| Compound | Space group | Case | Method | Remark | Highest optical phonon frequency at Γ [cm⁻¹] | observed |
|---|---|---|---|---|---|---|
| Zn<sub>6</sub>SSe<sub>2</sub>Te<sub>3</sub> | P3m1 | - | PET-OMat-S (machine-learned potential) | without LO-TO splitting | 294 | - |
| Na<sub>2</sub>TaNbO<sub>6</sub> | P4/mmm | - | r2SCAN meta-GGA | without LO-TO splitting | 896 | - |
| δ-YH2 | Fm-3m | - | AM05 | without LO-TO splitting | 1110 | - |
| HfSi<sub>5</sub>N<sub>8</sub> | R-3m | - | DFT (PBE) | without LO-TO splitting | 922 | - |
| carbon (C) | Fd-3m | - | DFT (PBE) | without LO-TO splitting | 1291 | highest zone-centre phonon 1332 cm⁻¹ (diamond, single crystal, Raman) |
| Ta2MnFe | P4/mmm | - | DFT (PBE) | without LO-TO splitting | 265 | - |
| SnPbSSe | - | two-dimensional (2D) nanosheet | PET-MAD-S 1.6 (machine-learned potential) | without LO-TO splitting | 269 | - |
| Cu<sub>2</sub>ScGaO<sub>4</sub> | P-3m1 | - | SevenNet-0 (machine-learned potential) | without LO-TO splitting | 702 | - |
| LiIn | Pm-3m | - | r2SCAN meta-GGA | without LO-TO splitting | 301 | - |
| hexagonal cadmium telluride | P6<sub>3</sub>mc | ε<sub>biax</sub> = +1.6% in the (0001) plane | SevenNet-l3i5+D3(BJ) (machine-learned potential) | without LO-TO splitting | 142 | unstrained CdTe (F-43m): highest zone-centre phonon 141 cm⁻¹ (Raman scattering) |
| TaMoN2 | P-6m2 | - | SevenNet-0 (machine-learned potential) | doubtful: it relaxed to a cell whose proportions differ from the given one's by over 8%; without LO-TO splitting | 575 | - |
| titanium monosilicide (TiSi) | Cmmm | [010], [001] shear strain component = +2.25% | DFT-LDA | without LO-TO splitting | 371 | - |